DFT results

formula  symmetry  case  method  remark  result  experiment
TiRuSi  Pnma  -  CHGNet 0.3.0 (machine-learned potential)  -  volume 15 Å³/atom  TiRuSi (Ima2): volume = 14.16 Å³/atom (diffraction)
NiPt  Amm2, #38  under uniaxial strain of +1% in the [001] direction  CHGNet 0.3.0 (machine-learned potential)  -  volume 13 Å³/atom  -
InBNSb  P3m1, #156  -  HSE06  -  computed band gap 0.0 eV  -
WSe2  P-6m2  +1.5% biaxial strain in the (0001) plane  r2SCAN+D3(BJ)  -  mean electron mass 0.46 m_e  -
Mn2IrCo2PdGa2  P4mm  -  r²SCAN  -  density 10.42 g/cm³; mean distance to the nearest neighbour 2.567 Å  -
TaS2 (tantalum disulfide)  -  two-dimensional structure, uniaxially strained in-plane by +2.4%, normal to a shortest lattice vector  LDA  -  work function 6.2 eV  -
Mo2TiN  P63/mmc, #194  -  SevenNet-0 (machine-learned potential)  without LO-TO splitting  top optical phonon 558 cm-1  -
FeNbF6  Fm-3m, #225  at p = 6 GPa  r²SCAN  -  lattice constant a 7.851 Å; density 3.607 g/cm³; mean distance to the nearest neighbour 1.960 Å; shortest distance from Fe to its first shell of neighbours 1.960 Å; longest distance from Fe to its first shell of neighbours 1.960 Å; change in volume -5.284 %  -
B19 MoRh  -  under uniaxial strain of +2.4% in the [100] direction  r²SCAN  -  longest distance from Mo to its first shell of neighbours 2.793 Å; mean transverse strain -0.605 %  -
Nb4TiC3  P63/mmc, #194  at p = 4 GPa  GGA-PBEsol  -  density of states within about 0.4 eV of the Fermi level 0.661 states/eV per atom  -
CdHg3S2TeSe  Imm2  Imm2 order with 100% unlike pairs  GGA-PBEsol  -  volume 28 Å³/atom  -
Ca2MnMoO6  I4/m, #87  -  PET-OMat-S (machine-learned potential)  without LO-TO splitting  top optical phonon 700 cm-1  -